With PBE, we obtain for monoclinic MgZn2O3 [Cm] (biaxial ε_∥ = +2%, (010) plane) a length of lattice vector a of 12.18 Å, a b of 3.236 Å, a cell parameter along the c axis of 7.900 Å, a density of 4.469 g/cm^3, an average nearest-neighbour interatomic distance of 2.007 Å and a distance from oxygen to the closest atom in its first coordination shell of 1.989 Å.
With PBE, we obtain for Pd3Au3Sn2 [Pmm2] (on the lattice of Pd3Cu3Sn2) a computed bandgap energy of 0.0 eV.
With PBE, we obtain for trigonal TiTa2NbCo8 [P3m1] a total magnetic moment per atom of 0.3 Bohr magnetons per atom.
Calculations on orthorhombic La2WO6 [Ccce] with r2SCAN (remark: doubtful) yield an effective mass of electrons of 2.31 m_0.
Calculations on monoclinic InGaBSb3 [Cm] with PBE yield a distance from indium to the closest atom in its first coordination shell of 2.773 Å and a longest In bond length in the first coordination shell of 2.864 Å.
Calculations on wurtzite magnesium oxide [P6_3mc] (biaxial ε_∥ = -2%, (10-10) plane) with r²SCAN+D3(BJ) yield a mean atomic volume of 11 Å³/atom. Experiment gives unstrained MgO (Fm-3m) a volume of 9.35 Å³/atom (300 K, diffraction).
Calculations on Sc2InAlO6 [R3] (-1% biaxial strain in the (0001) plane) with PBE yield an effective mass of electrons of 0.47 m_0.
With PBE, we obtain for Sr2TiMnO6 [P4/mmm] (remark: not the ground state; doubtful) a mean density of states in a window of roughly ±0.2 eV centred on E_F of 0.090 states/eV per atom and a near-E_F spin polarization of 57.54 %.
With r²SCAN+D3(BJ), we obtain for NaBiS2 [R-3m] (+1.6% biaxial strain in the (0001) plane, other dimensions held) an E_strain of 4.287 meV/atom and an average of the two in-plane principal stresses (tension taken as positive) of 1.936 GPa.
With PBE, we obtain for rhombohedral AuAlAsI [R3m] (biaxial ε_∥ = +0.8%, (0001) plane) a strain perpendicular to the (0001) plane of -0.532 %.
Calculations on TiTa5Ru6 [P2/m] (at 12 GPa) with r2SCAN yield a length of lattice vector a of 5.342 Å, a b of 4.299 Å, a cell parameter along the c axis of 7.838 Å, a density of 14.46 g/cm^3 and an average nearest-neighbour interatomic distance of 2.607 Å.
With PBEsol, we obtain for tetragonal LaYLu2O6 [P4/mmm] a lowest optical-branch frequency at the BZ center (negative for an imaginary mode) of -256.8 1/cm.